Computed values

Crystal  Symmetry  System  measured  Theory  Remark  Result
gallium(II) sulfide (GaS)  R-3m, No. 166  at 1 GPa  GaS (3-layer polytype, R-3m): band gap 2.55 eV (film, room-temperature photoluminescence)  r2SCAN+D3(BJ)  -  computed smallest direct gap 2.100 eV
O4 Rb4 Ru1  C2/m, No. 12  -  -  DFT-HSE06  -  largest spin moment on one atom 1.362 μB
Ge1 Ti8  I4/mmm, No. 139  +2% uniaxial strain along [110]  -  MACE-MPA-0 (machine-learned potential)  doubtful: it relaxed to a cell whose proportions differ from the given one's by over 8%  energy relative to the unstrained cell 1.447 meV/atom; uniaxial stress, positive in tension 1.445 GPa
Al2 In1 Zr1  P4/mmm, No. 123  -  -  DFT-HSE06  -  elastic constant C33 174.8 GPa; elastic constant C44 48.31 GPa; Poisson's ratio (Hill average) 0.298; longitudinal speed of sound in a polycrystal 5.267 km/s; transverse speed of sound in a polycrystal 2.825 km/s; elastic Debye temperature 353.4 K
C5 Fe1 S5  C2/c, No. 15  -  -  r2SCAN+rVV10  doubtful  mean electron effective mass 2.95 m_e
Al3 Ni2  I4/mmm, No. 139  -  Al3 Ni2 (P-3m1): Young's modulus 224 GPa  MACE-MPA-0 (machine-learned potential)  -  shear modulus (Hill average) 42.78 GPa; Young's modulus (Hill average) 117.3 GPa; elastic constant C11 163.4 GPa; elastic constant C12 151.6 GPa; elastic constant C13 135.2 GPa; elastic constant C33 200.7 GPa
Ag1 Al6 Co6 Ru2  Fmmm, No. 69  -  -  DFT-PBEsol  -  net magnetic moment 0.49 μB/atom
Al3 Ta2  Cmcm, No. 63  -  Al3 Ta2 (phase not stated): formation enthalpy -94.6 kJ/mol (298 K, Knudsen effusion mass spectrometry)  DFT-r2SCAN  -  formation energy -0.20 eV/atom